Computed values

1. Pd4Au3Ag2In3 (space group P-3m1): LDA DOS near EF (about ±0.4 eV) 0.339 states/eV per atom
2. AgNi (space group R-3m, No. 166), biaxially strained by +3% in the (11-20) plane: r2SCAN density of states at the Fermi level 1.006 states/eV per atom, mean magnitude of the group velocity on the Fermi surface 3.381 10⁵ m/s
3. AlGaNSb (space group P3m1, No. 156): LDA DOS near EF (about ±0.2 eV) 0.267 states/eV per atom
4. spinel cadmium indium oxide (space group Fd-3m, No. 227): CHGNet 0.3.0 (machine-learned potential) volume per atom 14.5 Å^3/atom; vs experiment: volume 13.75 Å³/atom (diffraction)